- monoclinic Mn(SeO3)2 in P21/c, no. 14: HSE06 calculated VBM–CBM gap 3.49 eV
- monoclinic Ca3MgCo2Ni6 in Pm, no. 6: r2SCAN calculated VBM–CBM gap 0.00 eV
- A7 P in R-3m, no. 166: HSE06 calculated VBM–CBM gap 0.00 eV [experiment: P (black phosphorus (orthorhombic), Cmce): band gap = 0.33 eV (4.4 K, scanning tunneling spectroscopy)]
- tetragonal KLaCo4As4 in P4/mmm, no. 123: r2SCAN calculated VBM–CBM gap 0.00 eV
- monoclinic Rb2SiSeS2 in C2/m, no. 12: r²SCAN+rVV10 calculated VBM–CBM gap 2.97 eV
- NaCu3S2 in P21/m: HSE06 calculated VBM–CBM gap 1.95 eV
- tetragonal CsInO2 in I-42d, no. 122: HSE06 calculated VBM–CBM gap 3.41 eV
- TlIO3 in R3m: HSE06 calculated VBM–CBM gap 3.80 eV
- ZnS2O7 in P21: PBE calculated VBM–CBM gap 4.45 eV
- Cu2CoSiS4 in I-42m: PBE calculated VBM–CBM gap 0.00 eV
- cubic K2CaC4 in Pn-3m, no. 224: HSE06 calculated VBM–CBM gap 4.61 eV
- monoclinic (C4H4N2)(I2) in C2/m, no. 12: r²SCAN+D4 calculated VBM–CBM gap 2.29 eV
- stannite Cu2MnSnSe4: HSE06 calculated VBM–CBM gap 0.98 eV [experiment: Cu2MnSnSe4 (kesterite, I-4): band gap = 0.88 eV (direct)]
- cubic Lu3Sb5O12 in I-43m, no. 217: r²SCANh calculated VBM–CBM gap 4.25 eV
- Rb5SbO4F2 in Amm2: HSE06 calculated VBM–CBM gap 4.70 eV
- BaAgCuS2 in I-4m2: HSE06 calculated VBM–CBM gap 1.99 eV
- hexagonal SiP2O7 in P63/m, no. 176: HSE06 calculated VBM–CBM gap 8.19 eV
- orthorhombic CaRh4P2 in Cmmm, no. 65: HSE06 calculated VBM–CBM gap 0.00 eV
- CaAl2O(BO3)2 in P-6: HSE06 calculated VBM–CBM gap 6.44 eV
- Na2LiAs in P63/mmc: r²SCANh calculated VBM–CBM gap 1.45 eV
- cubic Rb2NaCuCl6 in Fm-3m, no. 225: HSE06 calculated VBM–CBM gap 1.47 eV
- Cs3Au2Br in Cmcm: HSE06 calculated VBM–CBM gap 1.90 eV
- orthorhombic EuIF in Pnma, no. 62: r²SCAN+rVV10 calculated VBM–CBM gap 1.43 eV
- hexagonal Sm3CuSiS7 in P63, no. 173: r²SCANh (remark: 4f levels left out) calculated VBM–CBM gap 2.52 eV